Simulation summary

* ordered YSc1.5AlIn0.5N4 (Pmm2, No. 25): PET-OMat-S (machine-learned potential) formation energy -1.30 eV/atom
* LaMn2Si2 (I4/mmm, No. 139): r²SCAN theoretical band gap 0.00 eV
* hexagonal La2O3 (P-3m1, No. 164), neutral lanthanum interstitial, simulation box of 30 atoms: HSE06 theoretical widest gap near the Fermi level 4.142 eV, theoretical gap between filled and empty levels 0.000 eV; vs lab value: undoped La2O3 (P-3m1): band gap 6.0 eV (indirect, approximate)
* GaInS3(010) surface (Cm, No. 8), 7.7 Å thick: HSE06@PBE theoretical band gap 2.94 eV; vs lab value: bulk GaInS3 (P61): band gap 2.73 eV (imaging spectroscopic ellipsometry)
* tetragonal Si2W, tantalum incorporated on the tungsten sublattice, biaxial ε_∥ = -3.6% on (001), doping level 1/9: PET-OMAD-S (machine-learned potential) substitution energy 0.01 eV
* TaNi3 (Pmmn), (001) surface, 13.5 Å film: PBEsol surface energy 2.87 J/m2
* C2N3Nb5 (P-6m2, No. 187): MACE-MPA-0 (machine-learned potential) bulk modulus 352 GPa
* HfSeTe (P3m1, No. 156), two-dimensional structure, 4 layers thick: PBE+D3(BJ) mean distance to the nearest neighbour 2.734 Å, height between the outermost atoms 22.53 Å, mean spacing of the layers 6.384 Å
* Au2LaSi2(100) surface (I4/mmm, No. 139), 8.8 Å thick: r²SCAN density of states within about 0.2 eV of the Fermi level 0.504 states/eV per atom
* HfSSe (P2/m): HSE06@PBE theoretical smallest direct gap 1.467 eV
* Hf2ZrSeS5, sheet: HSE06 ionization energy 6.72 eV
* bromellite (BeO): PBE0@PBE theoretical smallest direct gap 10.21 eV; vs lab value: band gap 10.2 eV (bromellite)
* Ga3K2 (I4/mmm, No. 139), neutral gallium vacancy (5-fold site), simulation box of 30 atoms: r²SCAN mean outward shift of the defect site's first shell of neighbours -0.454 Å, largest shift of a host atom 2.179 Å
* beta-Si2Sr: rSCAN density of states within about 0.4 eV of the Fermi level 0.285 states/eV per atom
* Rb2PtI6 (Fm-3m), (111) surface, 19.3 Å film: LDA (remark: doubtful: it includes the strain energy of another functional's geometry) surface energy 0.12 J/m2
* Na2PtAs2 (Cmcm): r²SCAN (remark: doubtful: it includes the strain energy of another functional's geometry) formation energy -0.53 eV/atom
* monoclinic HNaO (P21/m, No. 11), neutral hydrogen vacancy, 24-atom supercell, referenced to the pure elements: PBEsol formation energy 2.97 eV
* Ag3Au, (111) film, about 9 Å thick, with Sn for the outermost Au: PBE (remark: doubtful) density of states within about 0.2 eV of the Fermi level 0.247 states/eV per atom
* S2W, two-dimensional structure: HSE06 ionization energy 6.13 eV
* GeSi3Sn2(11-20) surface (P3m1, No. 156), H-terminated 4.2 Å slab: PBE theoretical smallest direct gap 1.994 eV
* SiC (R-3m), (11-20) surface, 7.7 Å film: MEAM (force field) surface energy 3.39 J/m2; vs lab value: SiC (hexagonal, P63mc): mean surface energy 3 J/m²
* NbSiC2 (P63mc), Ga substituting for Si, 12.5% Ga: PBE density of states within about 0.4 eV of the Fermi level 0.384 states/eV per atom
* CdNa2S4Sn (I-42m, No. 121): PET-OMat-S (machine-learned potential) volume 23.2 Å³/atom
* beta-BiF3(010) surface, 7.2 Å thick: PBEsol electron affinity 3.91 eV
* ordered GaSe0.75S0.25, neutral sulfur vacancy in a sheet, simulation box of 32 atoms: HSE06@PBE ionization energy 5.87 eV
* BN(110) surface (F-43m, No. 216), 7.7 Å thick: MS2 theoretical smallest direct gap 3.523 eV; vs lab value: BN (hexagonal (h-BN), P63/mmc): smallest direct gap 6.45 eV (film, doped, 300 K, photocurrent excitation spectroscopy)
* K2WBr2Cl4 (I4/mmm): PBE formation energy -1.25 eV/atom
* O2Si, film, in (100) orientation,, around 13 angstroms thick, outermost oxygen swapped out for sulfur: r²SCAN theoretical band gap 0.95 eV
* Co3NiH4 (Pm-3m): LDA (VWN) density of states within about 0.4 eV of the Fermi level 0.834 states/eV per atom, spin polarisation near the Fermi level -58.19 %, largest spin moment on one atom 0.999 μB
* CGe5Si6 (P3m1, No. 156), arsenic incorporated on the germanium sublattice (site 1 of 5), 1 out of 15: GFN1-xTB (tight binding) (remark: doubtful: this method may have relaxed the cell to another structure than the given one) density of states within about 0.4 eV of the Fermi level 0.140 states/eV per atom
* CdMgO3Zn (P3m1, No. 156): PBE lattice constant a 3.363 Å, lattice constant c 8.418 Å
* Al2C3Zr5 (R-3m, No. 166), neutral aluminum-on-zirconium antisite (site 2 of 3), 30-atom supercell, referenced to the pure elements: PET-OMat-S (machine-learned potential) formation energy 1.98 eV